DFT results

Formula, Symmetry, System, Theory, Remark, Result, expt.
BiSbS, P4/nmm, -, r²SCAN+rVV10, -, energy of formation -0.06 eV/atom, -
Fe4Mn3F18, "I-43m, no. 217", start: r²SCAN, spin-polarised G0W0 from r²SCAN, -, margin from the conduction edge up to the lowest empty d level by G0W0 from r2SCAN 0.00 eV, -
B3AsO6, R3, -, HSE06 hybrid DFT, -, calculated least direct gap 7.02 eV, -
GaInNi2O5, "P2, no. 3", -, r²SCAN+U, -, calculated least direct gap 1.60 eV, -
BiCu2V, "P42/mmc, no. 131", -, r²SCAN+rVV10, -, density 9.91 g/cm³; energy above competing phases 284 meV/atom; cohesive energy 3.67 eV/atom; states at Fermi level 0.50 per eV per atom, -
Si2B11P (100), "Cm, no. 8", -, r2SCAN meta-GGA, may be polar, surface energy 2.94 J/m2, -
NiGe35Si4, "I-4, no. 82", -, r2SCAN meta-GGA, -, energy of formation 0.04 eV/atom, -
TeO3, "Pm-3m, no. 221", -, r²SCAN+rVV10, -, energy of formation -0.80 eV/atom, TeO3 (R-3c): formation enthalpy = -352 kJ/mol
MnO2, "Pbcn, no. 60", -, r2SCAN meta-GGA, -, largest atomic moment 2.37 μB; magnetisation 0.00 T; lead of parallel spins over the best other order -47 meV per magnetic atom, MnO2 (P42/mnm): ordered moment = 2.34 μB (for Mn)
Au5Pt4P, "P-3m1, no. 164", -, r2SCAN meta-GGA, -, energy of formation -0.02 eV/atom, -
FeGeS2, "P-4, no. 81", -, r²SCAN+rVV10, the magnetic order is undecided, net moment 0.00 μB/atom, -
NiCo4, "P63/mmc, no. 194", -, r2SCAN meta-GGA, -, calculated band gap 0.00 eV, -
Na9Fe4Mo5O24(PO4), R3m, -, r²SCAN+U, -, shear modulus 34 GPa; Young's modulus 88 GPa, -
LaF, "P4/nmm, no. 129", -, r2SCAN meta-GGA, -, calculated band gap 0.00 eV, -
PtPdAgNa3Se4, "Pmn21, no. 31", -, r²SCAN+rVV10, -, volume 21.3 Å³/atom, -
LaTiAg6, C2/m, -, r2SCAN meta-GGA, -, energy of formation -0.12 eV/atom, -
Zr3ScO3N3, "R-3, no. 148", -, r2SCAN meta-GGA, -, net moment 0.00 μB/atom, -
VScFe2O6, "R3, no. 146", start: HSE06, DFT (HSE06), -, band gap of the HSE06 run from which G0W0 starts 1.99 eV, -
TiMgTe, "I4/mmm, no. 139", -, r²SCAN+rVV10, -, largest atomic moment 0.53 μB; magnetisation 0.00 T; size of the spin polarisation at Fermi level 0.00 %; lead of parallel spins over the best other order -6 meV per magnetic atom, -
Ca2CoO4, Pnma, -, r2SCAN meta-GGA, -, net moment 0.00 μB/atom, -
BeCo2, "I4/mmm, no. 139", -, r2SCAN meta-GGA, -, energy of formation -0.11 eV/atom, -
SbAsSe4, P-3m1, -, r²SCAN+rVV10, -, net moment 0.00 μB/atom, -
Co9MnZrTm5Si2, "P3m1, no. 156", -, r2SCAN meta-GGA, -, shear modulus 58 GPa; Young's modulus 152 GPa, -
CrVO3, R3c, -, r²SCAN+U, -, shear modulus 106 GPa; Young's modulus 275 GPa, -